Calculated properties

crystal  space group  system  theory  remark  top zone-centre optical mode [cm^-1]  measured
tetragonal Y2Sc2O  P4/mmm  -  MACE-MPA-0 (machine-learned potential)  without LO-TO splitting  310  -
rhombohedral ordered Hg0.5Cd0.5S0.5Te0.5  R3m  -  GGA-PBEsol  without LO-TO splitting  257  -
orthorhombic LuAlC  Cmcm  -  PET-MAD-S 1.6 (machine-learned potential)  without LO-TO splitting  627  -
orthorhombic Fe3Co3Ni2  Immm  -  GGA-PBEsol  without LO-TO splitting  315  -
trigonal ScSiIO6  P312  -  MACE-MPA-0 (machine-learned potential)  without LO-TO splitting  689  -
monoclinic C6HBr2N3O6  C2  at 4.5 GPa  PET-MAD-S 1.6+D3(BJ) (machine-learned potential)  without LO-TO splitting  3260  -
orthorhombic AsInO3  Pnma  -  GGA-PBEsol  without LO-TO splitting  680  -
tetragonal Cu2MnGeS4  I-42m  -  PET-OMat-S (machine-learned potential)  without LO-TO splitting  345  Cu2MnGeS4 (Pmn21): highest zone-centre phonon 408 cm⁻¹ (Raman)
rhombohedral TiMoCo10  R-3  -  EAM (force field)  without LO-TO splitting  330  -
monoclinic C8H7AsO2  P21  -  rVV10  without LO-TO splitting  3136  -
tetragonal Au5Zn4Pb  P4/mmm  -  GGA-PBEsol  without LO-TO splitting  162  -
cubic TiPdNi4  F-43m  -  PET-OMat-S (machine-learned potential)  without LO-TO splitting  412  -
PbAl2SnO6  P4/mmm  -  SevenNet-l3i5 (machine-learned potential)  without LO-TO splitting  814  -
rhombohedral Pt2NiTi3  R3m  -  PET-OMat-S (machine-learned potential)  without LO-TO splitting  286  -
orthorhombic Ti3WAlCo  Amm2  -  EAM (force field)  without LO-TO splitting  310  -
orthorhombic Co5CuIn6  Cmmm  -  SevenNet-0 (machine-learned potential)  without LO-TO splitting  204  -